Computed values

Ru₂Ir intermetallic in C2/m, monoclinic, (001) surface plane, film 18.7 angstroms in thickness by PBE → surface energy per unit area 3.14 J/m^2
L12 Fe3Pt in Pm-3m by PBEsol → net magnetic moment μ 1.97 μB/atom; vs observed: Fe0.75Pt0.25 (alloy, Fm-3m): saturation moment per atom = 2.2 μB (magnetization)
ordered Sc₀.₅Ga₀.₅N in P3m1, trigonal, (11-20) surface plane, film 6.8 angstroms in thickness by PBE → calculated band gap E_g 1.92 eV
ordered Cd₀.₈Zn₀.₂Te in R3m, rhombohedral by PET-OMAD-S (machine-learned potential) → elastic constant C44 13.29 GPa, Poisson's ratio (Voigt–Reuss–Hill average) 0.335, longitudinal acoustic velocity (polycrystalline average) 3.249 km s⁻¹, isotropic aggregate V_S 1.618 km s⁻¹, Debye temperature (elastic) 168.5 K
hcp Cu, (0001) surface plane, film 8.4 angstroms in thickness by PW91 (remark: doubtful: it includes the strain energy of another functional's geometry) → surface energy per unit area 1.48 J/m^2; vs observed: Cu (fcc, Fm-3m): mean surface energy = 1.7 J/m²
Hg₂ZnTe₃ (mercury zinc telluride) in C2, monoclinic, Al substituting for Hg (Al_{Hg}), 1 out of 8 by r2SCAN → calculated maximum gap around the Fermi energy 0.257 eV, calculated energy of the lowest unoccupied state relative to the highest occupied state 0.000 eV
Mo₃ReTe₈ (molybdenum rhenium telluride) in Pmm2, orthorhombic, Sb substituting for Te (Sb_{Te}) (site 4 of 4), dopant: Sb, 3.12% by PBE → density of states N(E) averaged over approximately E_F ± 0.4 eV 0.300 states/eV per atom
PaSb₂ (protactinium antimonide) in P4/nmm, tetragonal, (100) surface plane, film 6.4 angstroms in thickness by r2SCAN → surface energy per unit area 1.13 J/m^2
MgCd2SeTe2 in Cm, (010) surface, 9.0 Å film by PBEsol → electron affinity 3.88 eV
CoZnO3 in R-3, neutral Co-on-Zn antisite, 40-atom cell by SCAN → calculated energy of the lowest unoccupied state relative to the highest occupied state 0.000 eV
Ta₃Ga₂ intermetallic in P4/mbm, tetragonal, Al substituting for Ga (Al_{Ga}), 1 out of 12 by optB88-vdW (remark: doubtful: it includes the strain energy of another functional's geometry) → substitution energy 0.04 eV
sillimanite (Al2SiO5) in Pnma, Ge substituting for Si, 1 in 4 by r2SCAN (remark: doubtful) → substitution energy 3.90 eV
ordered Cs₂Te₂.₅Se₀.₅ in Cm, monoclinic by MACE-MPA-0 (machine-learned potential) (remark: doubtful: it relaxed to a cell whose proportions differ from the given one's by over 8%) → polycrystalline shear modulus in the Voigt-Reuss-Hill approximation 5.02 GPa, E_VRH 12.82 GPa, maximum phonon frequency at Γ (simulation cell) 198.7 1/cm, ΔH_mix relative to Cs₂Te₃ (Cc) and Cs₂Se₃ (Cc) 12.32 meV/atom, Poisson's ratio (Voigt–Reuss–Hill average) 0.277, longitudinal acoustic velocity (polycrystalline average) 1.951 km s⁻¹
MgAg₂SiTe₄ in C2, monoclinic by PBEsol → calculated band gap E_g 0.83 eV
AlBN₂ in Pmc2₁, orthorhombic, (010) surface plane, film 10.1 angstroms in thickness by vdW-DF (remark: doubtful: it includes the strain energy of another functional's geometry) → surface energy per unit area 2.96 J/m^2
ordered Sn₀.₂₅Si₀.₇₅C in P3m1, trigonal, neutral missing C atom (v_{C}) (site 2 of 4), supercell size: 32 atoms by PBEsol → average nearest-neighbor outward relaxation at the defect site -0.060 Å, largest atomic shift in the host crystal 0.121 Å
GeC₃ in P-4m2, tetragonal, neutral interstitial F (Fᵢ), supercell size: 32 atoms by PBE+D3 (remark: doubtful) → net spin magnetic moment per cell 0.000 μB, maximum local spin moment 0.000 μB
ordered InP₀.₅As₀.₅ in R3m, rhombohedral, neutral P-on-In antisite defect (P_{In}) (next to 3 As and 1 P), relative to the pure elements, supercell of 28 atoms by SevenNet-0 (machine-learned potential) → energy of formation 1.01 eV
Ba₂SrCaTi₄O₁₂ in I4/mmm, tetragonal by PBE → formation energy -3.10 eV per atom
SnMoS2Se2 in Cm by PBE+D3(BJ) → V/N 21.0 A^3/atom
Ba3SrSi8 in R32 by PBE → K_0 54 GPa
CoAl₆ intermetallic in I4/mmm, tetragonal, Cu substituting for Co (Cu_{Co}), 1 out of 5 by PBEsol → substitution energy 0.89 eV
In₄Ga₄AsP₇ in Pm, monoclinic by PET-OMAD-S+D3(BJ) (machine-learned potential) → K_0 74 GPa
TaWSi₄ (tantalum tungsten silicide) in Cmmm, orthorhombic, (010) surface plane, film 16.0 angstroms in thickness by optB86b-vdW → work function 4.45 eV
TaMo intermetallic in R-3m, rhombohedral, neutral missing Mo atom (v_{Mo}) (next to 6 Mo and 2 Ta), supercell size: 32 atoms by r2SCAN → density of states N(E) averaged over approximately E_F ± 0.4 eV 0.822 states/eV per atom
In₃GaAlSb₅ (indium gallium aluminum antimonide) in Pm, monoclinic by r2SCAN → V/N 32.7 A^3/atom
TaNbW2S2O6 in Cm by PBE (remark: doubtful: the cell and its end members may not have kept one structure) → ΔH_mix relative to TaNbW₂O₈ (Cmm2) and TaNbW₂S₈ (Cmm2) 146.4 meV/atom
trigonal Te in P3₂21, trigonal, Sb at a substitutional site (Sb_{Te}), 1 out of 27 by PBEsol+D3(BJ) (remark: doubtful: it includes the strain energy of another functional's geometry) → substitution energy -0.09 eV
ordered Mg₀.₅Cd₀.₅S in P3m1, trigonal, Se substituting for S (Se_{S}) (next to 1 Cd and 3 Mg), 1 out of 18 by PET-OMat-S (machine-learned potential) → substitution energy 0.26 eV
eta-AuSn₄ in Ccce, orthorhombic, (001) surface plane, film 9.8 angstroms in thickness by PBE → density of states N(E) averaged over approximately E_F ± 0.2 eV 0.437 states/eV per atom
Ni₆AlBi intermetallic in Pmm2, orthorhombic by MACE-MPA-0 (machine-learned potential) → V/N 12.6 A^3/atom
Mg₃ZnCd₂S₃Se₃ in P31m, trigonal by PBEsol → mass density 3.961 g/cm³, average nearest-neighbor distance 2.443 Å, lattice parameter a 7.125 Å, unit-cell parameter c 6.638 Å, average distance d_avg from Zn to the 4 nearest atoms 2.400 Å, average distance d_avg from Cd to the 4 nearest atoms 2.589 Å